First-principles data

PBEsol gives tetragonal YNbSi₄ [I4/mmm] a formation enthalpy of -0.16 eV/atom.
vdW-DF-cx gives monoclinic TiRuPd₂Si₈ [P2/m] (P = 4 GPa) a DOS within ~0.4 eV of E_F of 0.412 states/eV per atom.
r2SCAN+rVV10 gives trigonal CdGe₂SiTe₅ [P3m1] ((0001) in-plane biaxial strain of -1.6%) a DOS within ~0.2 eV of E_F of 0.516 states/eV per atom.
PET-OMat-S (machine-learned potential) gives ZrAg [R-3m] an atomic volume of 20.2 Å³ per atom. Measurements on ZrAg (P4/nmm) find a volume of 19.85 Å³/atom (diffraction).